Bi2Os2O7 in Fd-3m by SevenNet-0 (machine-learned potential) → enthalpy of formation -1.11 eV atom⁻¹
SnSO4, sheet, +0.5% biaxial strain in its plane by PET-OMat-S+D3(BJ) (machine-learned potential) → elastic strain energy 0.071 meV atom⁻¹, average in-plane stress (tensile positive) 0.068 N/m
NiPtAg2Cu4 in #123 by GGA-PBEsol → DOS near E_F (about ±0.4 eV) 0.419 states/eV per atom
hexagonal LaBr3 in P63/m, +1.2% biaxial strain in the (0001) plane by GGA-PBEsol → unit-cell parameter a 8.016 angstrom, c-axis lattice parameter 4.399 angstrom, ρ 5.137 g/cm3, ⟨d_NN⟩ 3.054 angstrom, shortest Br nearest-neighbour distance 3.054 angstrom, longest Br–X distance (X = first-shell neighbor) 3.172 angstrom [expt.: unstrained LaBr3 (P63/m): a = 7.965, c = 4.512 Å, density = 5.057 g/cm³ (298 K)]
Fe3Pd in #187 by EAM (force field) → frequency of the lowest Γ-point optical mode (negative values denote imaginary frequencies) 65.27 cm-1
LiAuTaCl6 in #146 by MS2 (remark: doubtful: it includes the strain energy of another functional's geometry) → enthalpy of formation -1.08 eV atom⁻¹
BaSrZrPbO6 in #47, in the unit cell of BaSrZrTiO6 by HSE03 → calculated E_g^dir 4.487 eV
TiTaCAl in R3m by MACE-MPA-0 (machine-learned potential) → enthalpy of formation -0.62 eV atom⁻¹